First-principles data

Calculations on Ac2CuO4 in No. 139 with HSE yield a calculated smallest direct gap of 2.11 eV and a calculated band-gap energy (incl. SOC) of 1.74 eV.
Calculations on NZP-type SrZr4(PO4)6 with HSE yield a calculated smallest direct gap of 6.42 eV and a calculated band-gap energy (incl. SOC) of 6.42 eV.
Calculations on MgFeF4 in Cmmm with HSE yield a calculated smallest direct gap of 4.06 eV.
With r2SCAN+rVV10, we obtain for K3Ca2PaTe6 in No. 12 a calculated smallest direct gap of 1.52 eV and a calculated band-gap energy (incl. SOC) of 1.21 eV.
Calculations on ordered VI1.5Br0.5 in No. 12 with HSE yield a calculated smallest direct gap of 3.73 eV and a calculated band-gap energy (incl. SOC) of 3.62 eV.
With r²SCAN, we obtain for TmAl3C3 in No. 194 (remark: 4f levels left out) a calculated smallest direct gap of 1.46 eV.
With HSE, we obtain for LiSrSb in Pnma a calculated smallest direct gap of 1.18 eV, a calculated band-gap energy (incl. SOC) of 1.00 eV and a calculated smallest same-k valence-to-conduction gap with SOC of 1.00 eV.
With HSE, we obtain for FrV2SbO8 in No. 147 a calculated smallest direct gap of 4.58 eV, a calculated band-gap energy (incl. SOC) of 4.42 eV and a calculated smallest same-k valence-to-conduction gap with SOC of 4.57 eV.
With HSE, we obtain for KUO3Br in No. 63 a calculated smallest direct gap of 3.63 eV, a calculated band-gap energy (incl. SOC) of 3.08 eV and a calculated smallest same-k valence-to-conduction gap with SOC of 3.09 eV.
With HSE, we obtain for ScTaN2 in No. 160 a calculated smallest direct gap of 0.67 eV, a calculated band-gap energy (incl. SOC) of 0.29 eV and a calculated smallest same-k valence-to-conduction gap with SOC of 0.52 eV.
Calculations on Fr2MoOCl5 in No. 107 with HSE yield a calculated smallest direct gap of 2.99 eV.
Calculations on Mg3BiSb in No. 156 with HSE yield a calculated smallest direct gap of 1.03 eV and a calculated band-gap energy (incl. SOC) of 0.00 eV.
With HSE, we obtain for CsAcMnS4 in No. 11 a calculated smallest direct gap of 1.34 eV and a calculated band-gap energy (incl. SOC) of 1.31 eV.
Calculations on LiYbSb in Pnma with HSE yield a calculated smallest direct gap of 0.50 eV, a calculated band-gap energy (incl. SOC) of 0.33 eV and a calculated smallest same-k valence-to-conduction gap with SOC of 0.33 eV.
Calculations on hexagonal K3Bi in No. 194 with r2SCAN+rVV10 yield a calculated smallest direct gap of 0.45 eV and a calculated band-gap energy (incl. SOC) of 0.06 eV.
Calculations on NaLiHfF6 in No. 163 with HSE yield a calculated smallest direct gap of 9.95 eV, a calculated band-gap energy (incl. SOC) of 9.90 eV and a calculated smallest same-k valence-to-conduction gap with SOC of 9.94 eV.
Calculations on Ba4PCl5 in No. 71 with HSE yield a calculated smallest direct gap of 2.38 eV and a calculated band-gap energy (incl. SOC) of 2.33 eV.
With HSE, we obtain for Na3Ag2SbO6 in C2/m a calculated smallest direct gap of 2.08 eV and a calculated band-gap energy (incl. SOC) of 1.97 eV.
Calculations on CsSnIBr2 perovskite in No. 123 with r2SCAN+rVV10 yield a calculated smallest direct gap of 0.25 eV and a calculated band-gap energy (incl. SOC) of 0.00 eV. Measurements on CsSnIBr2 (alloy, Pm-3m) find a band gap of 1.65 eV (optical absorption onset).
With HSE, we obtain for Ba2NbMoO6 in No. 225 a calculated smallest direct gap of 1.68 eV.
With HSE, we obtain for Rb2NaCmF6 in No. 87 a calculated smallest direct gap of 6.09 eV and a calculated band-gap energy (incl. SOC) of 5.31 eV.
With HSE, we obtain for KNbS4 in No. 15 a calculated smallest direct gap of 1.62 eV and a calculated band-gap energy (incl. SOC) of 1.49 eV.
Calculations on Cs2Li2VTe4 in No. 21 with HSE yield a calculated smallest direct gap of 1.21 eV.
Calculations on Te2SO7 in Pmn21 with GW (G0W0 from r2SCAN) yield a calculated smallest direct gap of 5.27 eV, a quasiparticle renormalization factor Z at the VBM of 0.78, a CBM quasiparticle weight Z of 0.81, a calculated band-gap energy (incl. SOC) of 5.09 eV and a calculated smallest same-k valence-to-conduction gap with SOC of 5.17 eV.
With HSE, we obtain for LiMgMoCl6 in No. 163 a calculated smallest direct gap of 3.63 eV.
With HSE, we obtain for AgCu2SbS4 in No. 121 a calculated smallest direct gap of 0.71 eV, a calculated band-gap energy (incl. SOC) of 0.71 eV and a calculated smallest same-k valence-to-conduction gap with SOC of 0.71 eV.
With GW (G0W0 from r2SCAN), we obtain for CaO2 in No. 15 a calculated smallest direct gap of 6.60 eV, a quasiparticle renormalization factor Z at the VBM of 0.78 and a CBM quasiparticle weight Z of 0.81.
With HSE, we obtain for ReO2 in No. 60 a calculated smallest direct gap of 1.49 eV.
With HSE, we obtain for Y2HfO5 in No. 63 a calculated smallest direct gap of 5.94 eV, a calculated band-gap energy (incl. SOC) of 5.79 eV and a calculated smallest same-k valence-to-conduction gap with SOC of 5.91 eV.
With HSE, we obtain for K2NpTe3 in No. 12 a calculated smallest direct gap of 1.80 eV.
With r2SCAN+U+rVV10, we obtain for (NH4)3KCu2Cl8·4H2O in No. 81 a calculated smallest direct gap of 2.42 eV.
Calculations on α-Co2P2O7 with HSE yield a calculated smallest direct gap of 4.66 eV.